Computed values

Na3AlF6 in P21/c by MS2 => V/N 11.6 Å3/atom [experiment: volume = 11.74 Å³/atom (diffraction)]
LiTi2O4 spinel by rev-vdW-DF2 => V/N 10.6 Å3/atom [experiment: volume = 10.55 Å³/atom (diffraction)]
CsBiGeS4 in No. 14 by r²SCAN0 => V/N 29.9 Å3/atom [experiment: volume = 28.72 Å³/atom (153 K, diffraction)]
B2 LaMg in Pm-3m by DFT-r2SCAN => V/N 31.5 Å3/atom [experiment: volume = 31.17 Å³/atom (diffraction)]